Ti3Al (P63/mmc); r²SCAN+rVV10; net magnetic moment μ: 0.00 Bohr magnetons per atom
S3Zr2 (Fddd); DFT (r2SCAN); ΔHf: -1.86 eV/atom
GeHg7Se32Zn24 (Cm); HSEsol; net magnetic moment μ: 0.00 Bohr magnetons per atom
LiMg3Rh2 (Fd-3m); DFT (r2SCAN); net magnetic moment μ: 0.00 Bohr magnetons per atom
PdSbZr (Pnma), compare: mixture; RPBE; V0 (RPBE): 20.40 Å3/atom; formation energy computed using the RPBE functional: -0.715 eV/atom; vs experiment: volume 19.17 Å³/atom (diffraction)
sulvanite-type Cu3Te4V; r²SCAN+rVV10; atomic volume: 25.0 Å3/atom
Rh3Bi2S2 (C2/m), (001) surface; the study of adsorption in HSE06+D4 (starting from r²SCAN's structures); adsorption energy of hydrogen from HSE06 with the D4 dispersion correction: 0.25 eV; energy of adsorption of CO from the D4-corrected HSE06 hybrid functional: -0.91 eV; E_ads(H) − E_ads(CO) (HSE06+D4): 1.16 eV
Hf3Cu4Si2 (P-62m), interstitial O; DFT (r2SCAN); O–host binding energy for a single guest atom: 2.73 eV; excess volume of the cell with one added O atom over the pristine cell: 7.8 Å3; ΔM_tot of the cell on adding one O atom: 0.00 Bohr magnetons